{"compound": "Ga3In3N3PAs2", "space_group": "P1", "system": "at 1.5 GPa", "method": "DFT (r2SCAN)", "d_max from N to its first coordination shell [Å]": 2.382, "dilatation ΔV/V [%]": -1.613}
{"compound": "SnSiP2", "space_group": "I-42d", "method": "DFT (PBEsol)", "remark": "without LO-TO splitting", "highest Γ-point phonon frequency [cm^-1]": 484}
{"compound": "AgCoTi6", "space_group": "I4/mmm", "method": "DFT (r2SCAN)", "cell volume per atom [Å3/atom]": 16}
{"compound": "SnFe3", "space_group": "P63/mmc", "expt.": "volume 13.98 Å³/atom (diffraction)", "method": "hybrid DFT (HSE06)", "remark": "doubtful", "cell volume per atom [Å3/atom]": 15}
{"compound": "AuGdMg2", "space_group": "I4/mmm", "method": "DFT (r2SCAN)", "vL (polycrystal) [km s⁻¹]": 3.566, "transverse sound velocity vt of the polycrystalline aggregate [km s⁻¹]": 1.864, "Debye temperature (elastic) [K]": 226.0}
{"compound": "MgHg3SeTe3", "space_group": "P3m1", "method": "AK13", "remark": "doubtful: the gap is so narrow that the bands may be inverted", "reciprocal of the direction-averaged inverse hole effective mass [m_0]": 0.134}
{"compound": "Sc4BiSe3", "space_group": "Pmmm", "method": "HSEsol", "remark": "doubtful: it includes the strain energy of another functional's geometry", "ΔE vs. I4/mmm order [meV/atom]": -12.50}
{"compound": "GaSb2Se", "space_group": "R3m", "system": "[0001]–[11-20] shear strain: +3.6%", "method": "HSE06+D3(BJ)", "near-Fermi-level density of states (DOS, window half-width ≈ 0.2 eV) [states/eV per atom]": 0.305, "Fermi-surface average of vF [10⁵ m/s]": 6.627}
{"compound": "C28H12F4N4O2S2", "space_group": "P-1", "system": "at 1 GPa", "method": "rVV10", "remark": "doubtful: the gap is so narrow that the bands may be inverted", "reciprocal of the direction-averaged inverse hole effective mass [m_0]": 1.121}
{"compound": "Ga4InCu2", "space_group": "C2/m", "system": "+3% biaxial strain in (100), no Poisson relaxation", "method": "DFT (PBEsol)", "remark": "doubtful", "E_strain [meV/atom]": 13.25}
{"compound": "Sn3Pd2Ag6Sb", "space_group": "Pmm2", "method": "vdW-DF-cx", "near-Fermi-level density of states (DOS, window half-width ≈ 0.4 eV) [states/eV per atom]": 0.431}
{"compound": "LiB3S5", "space_group": "P1", "method": "DFT (r2SCAN)", "E_form [eV/atom]": -0.7}
{"compound": "C10H10O4Te2", "space_group": "P-1", "method": "HSE06+D3", "mass density [g/cm³]": 2.483, "average nearest-neighbor distance [Å]": 1.199, "length of lattice vector a [Å]": 5.675, "lattice parameter b [Å]": 6.825, "lattice parameter c [Å]": 8.379, "avg. NN distance at the Te site (2 neighbors) [Å]": 2.122}
{"compound": "PtWGe", "space_group": "Pnma", "method": "DFT (r2SCAN)", "length of lattice vector a [Å]": 5.883, "lattice parameter b [Å]": 4.140, "lattice parameter c [Å]": 7.490, "mass density [g/cm³]": 16.44, "average nearest-neighbor distance [Å]": 2.467}
{"compound": "manganese germanium nitride (MnGeN2)", "space_group": "R-3m", "expt.": "MnGeN2 (Pna21): ordered moment 3.5 μB (for Mn, 298 K)", "method": "DFT (r2SCAN)", "remark": "not the ground state", "near-Fermi-level density of states (DOS, window half-width ≈ 0.4 eV) [states/eV per atom]": 0.209, "largest on-site spin moment [Bohr magnetons]": 2.860}
{"compound": "Pt5Ta", "space_group": "C2/m", "method": "hybrid DFT (HSE06)", "near-Fermi-level density of states (DOS, window half-width ≈ 0.2 eV) [states/eV per atom]": 0.429}
{"compound": "Cd3SeTe2", "space_group": "P-3m1", "method": "rev-vdW-DF2", "remark": "doubtful: two programs disagree under rev-vdW-DF2", "cell volume per atom [Å3/atom]": 26}
{"compound": "La2Ba2O5", "space_group": "P21/c", "system": "biaxially strained by +1.5% in the (001) plane", "method": "DFT (r2SCAN)", "d_max from La to its first coordination shell [Å]": 2.657, "lattice strain perpendicular to the (001) planes [%]": -1.284}
{"compound": "BaPbSn2O6", "space_group": "Amm2", "method": "PET-OMat-S (machine-learned potential)", "cell volume per atom [Å3/atom]": 15}
{"compound": "Cu3Co4", "space_group": "I4/mmm", "method": "DFT (PBEsol)", "calculated VBM–CBM gap [eV]": 0.0}
{"compound": "AlB2-type MnB2", "space_group": "P6/mmm", "system": "+2.25% shear strain between [1-100] and [0001]", "method": "DFT (r2SCAN)", "near-Fermi-level density of states (DOS, window half-width ≈ 0.4 eV) [states/eV per atom]": 0.144, "E_strain [meV/atom]": 1.582, "tangential stress [GPa]": 2.841}
{"compound": "Cr3Mo2C2", "space_group": "C2/m", "system": "under uniaxial strain of -1.2% in the [100] direction", "method": "DFT (r2SCAN)", "E_strain [meV/atom]": 1.614, "longitudinal stress in uniaxial tension (+) or compression (−) [GPa]": -3.762}
{"compound": "Ga4NPAs2", "space_group": "P3m1", "method": "vdW-DF-C09", "remark": "doubtful: it includes the strain energy of another functional's geometry", "E_form [eV/atom]": -0.2}
{"compound": "HfNAt", "space_group": "Pmmn", "method": "PET-MAD-S 1.6+D3(BJ) (machine-learned potential)", "cell volume per atom [Å3/atom]": 25}
{"compound": "SbGa3Se4Te2", "space_group": "Cm", "system": "under uniaxial strain of +1.6% in the [100] direction", "method": "evGW0@r2SCAN", "calculated direct gap Eg,dir [eV]": 2.049}
{"compound": "ordered HgSe0.8Te0.2", "space_group": "R3m", "system": "biaxially strained by +3% in the (0001) plane", "method": "DFT (r2SCAN)", "lattice strain perpendicular to the (0001) planes [%]": -2.521}
{"compound": "PbMoTiC", "space_group": "P63mc", "method": "DFT (r2SCAN)", "near-Fermi-level density of states (DOS, window half-width ≈ 0.2 eV) [states/eV per atom]": 0.366}
{"compound": "cadmium(II) selenide (CdSe)", "space_group": "Fm-3m", "expt.": "CdSe (P63mc): formation enthalpy -32.6 kcal/mol (300 K)", "method": "rev-vdW-DF2", "E_form [eV/atom]": -0.5}
{"compound": "Al4AuCo3", "space_group": "P3m1", "method": "DFT (LDA)", "net magnetic moment μ [μB/atom]": 0.4}
{"compound": "BiIn4", "space_group": "P-3m1", "system": "[0001]–[11-20] shear strain: +2.4%", "method": "DFT (LDA)", "near-Fermi-level density of states (DOS, window half-width ≈ 0.2 eV) [states/eV per atom]": 0.396, "E_strain [meV/atom]": 0.526, "tangential stress [GPa]": 0.273}
{"compound": "HfZrSi4C6", "space_group": "Cm", "system": "+2% biaxial strain in the (001) plane", "method": "DFT (r2SCAN)", "me* [m_0]": 0.35}
{"compound": "ordered Mo0.25W0.75Te2", "space_group": "Pm", "method": "r2SCAN+D3(BJ)-ATM", "near-Fermi-level density of states (DOS, window half-width ≈ 0.4 eV) [states/eV per atom]": 0.236}